Calculations on beta-zirconium diiodide with rev-vdW-DF2 yield a cell volume per atom of 31.8 Å^3/atom. In experiments on it, the volume is 31.73 Å³/atom (diffraction).

Calculations on AgTl4Te2I (#140) with r2SCAN+rVV10 yield a cell volume per atom of 31.7 Å^3/atom.

With DFT-r2SCAN, we obtain for Sc2CO (P4/mmm) a cell volume per atom of 11.8 Å^3/atom.

With DFT-r2SCAN, we obtain for HgKAs (#194) a cell volume per atom of 29.9 Å^3/atom. Experiment gives HgKAs (P63/mmc) a volume of 29.24 Å³/atom (diffraction).

Calculations on NbScB4 (#191) with DFT-PBEsol yield a cell volume per atom of 9.3 Å^3/atom.

With DFT-r2SCAN, we obtain for beryllium aluminate (BeAl2O4) (#155) a cell volume per atom of 13.7 Å^3/atom. Experiment gives BeAl2O4 (Pnma) a volume of 8.16 Å³/atom (diffraction).

With r2SCAN+rVV10, we obtain for silver indium telluride (AgInTe2) (#26) a cell volume per atom of 33.4 Å^3/atom. Measurements on AgInTe2 (I-42d) find a volume of 33.02 Å³/atom (diffraction).

With DFT-r2SCAN, we obtain for Ca2Ru2Si (Immm) a cell volume per atom of 19.9 Å^3/atom.

With DFT-r2SCAN, we obtain for diopside-type MgCaGe2O6 a cell volume per atom of 11.9 Å^3/atom.

With DFT-r2SCAN, we obtain for BiPo (#164) a cell volume per atom of 37.6 Å^3/atom.

With DFT-r2SCAN, we obtain for Sr2BiNbO6 (R3) a cell volume per atom of 15.3 Å^3/atom.

Calculations on AgLuPo2 (#156) with DFT-HSE06 yield a cell volume per atom of 34.1 Å^3/atom.

Calculations on In2Mg3N (#164) with DFT-r2SCAN yield a cell volume per atom of 18.8 Å^3/atom.

Calculations on KVOF4 (P21/c) with r2SCAN+rVV10 yield a cell volume per atom of 13.8 Å^3/atom. As measured, KVOF4 (P21/c) has a volume of 14.67 Å³/atom (diffraction).

Calculations on rhombohedral Sb2Te3 (R-3m) with r2SCAN+rVV10 yield a cell volume per atom of 32.8 Å^3/atom. Experiment gives it a volume of 31.97 Å³/atom (302 K, diffraction).

Calculations on Al2BP3O12 (#82) with DFT-r2SCAN yield a cell volume per atom of 13.1 Å^3/atom.

With DFT-PBE, we obtain for ordered Ta0.5Nb0.5Se3 (#11) a cell volume per atom of 23.7 Å^3/atom.

With DFT-r2SCAN, we obtain for OsZr6Sb2 (#189) a cell volume per atom of 21.9 Å^3/atom.

With r2SCAN+rVV10, we obtain for NaIn2AlTe4 (I222) a cell volume per atom of 30.4 Å^3/atom.

With DFT-r2SCAN, we obtain for PtRh4NiHf2 (#123) a cell volume per atom of 14.8 Å^3/atom.

With r2SCAN+rVV10, we obtain for ZnInGaTe4 (I-4) a cell volume per atom of 31.7 Å^3/atom.

Calculations on SrHg2 (P6/mmm) with r2SCAN+rVV10 yield a cell volume per atom of 27.8 Å^3/atom. In the lab, it shows a volume of 27.13 Å³/atom (diffraction).

Calculations on WLu2O3F6 (#158) with DFT-r2SCAN yield a cell volume per atom of 17.1 Å^3/atom.

With r2SCAN+rVV10, we obtain for AgYSe2 (#113) a cell volume per atom of 24.2 Å^3/atom.

Calculations on Mg2RuH4 (Cmcm) with DFT-r2SCAN yield a cell volume per atom of 10.0 Å^3/atom. Experiment gives it a volume of 10.00 Å³/atom (diffraction).

Calculations on Sc2LiO3 (#141) with DFT-r2SCAN yield a cell volume per atom of 10.2 Å^3/atom.

Calculations on GaCoRh2 (#225) with DFT-r2SCAN yield a cell volume per atom of 13.1 Å^3/atom.

With vdW-DF-cx, we obtain for HgBaTeS (#36) a cell volume per atom of 30.8 Å^3/atom.

Calculations on ordered Ta0.5Nb1.5O5 (#1) with DFT-r2SCAN yield a cell volume per atom of 12.1 Å^3/atom.

With r2SCAN+rVV10, we obtain for Ag2CdSiO4 (Pna21) a cell volume per atom of 13.7 Å^3/atom.

With DFT-r2SCAN, we obtain for AgSiAs (#160) a cell volume per atom of 23.0 Å^3/atom.

With DFT-r2SCAN, we obtain for NaK3B3N3 (#143) a cell volume per atom of 31.7 Å^3/atom.